We ran revTPSS on TiRh in P4/mmm (-1% biaxial strain in the (110) plane) and found that its V/N is 14 Å³/atom. In experiments on unstrained TiRh (P4/mmm), the volume is 14.95 Å³/atom (diffraction).